{"compound": "MgAl2S4", "space_group": "R-3m", "system": "start: r²SCAN", "method": "G0W0@r2SCAN", "min. E_g^dir (G0W0, r2SCAN start) [eV]": 3.98, "energy of the minimum direct gap above E_g in r²SCAN-based G₀W₀ [eV]": 0.05, "expt.": "MgAl2S4 (Pnma): band gap = 4.14 eV (single crystal, 300 K, optical energy gap)"}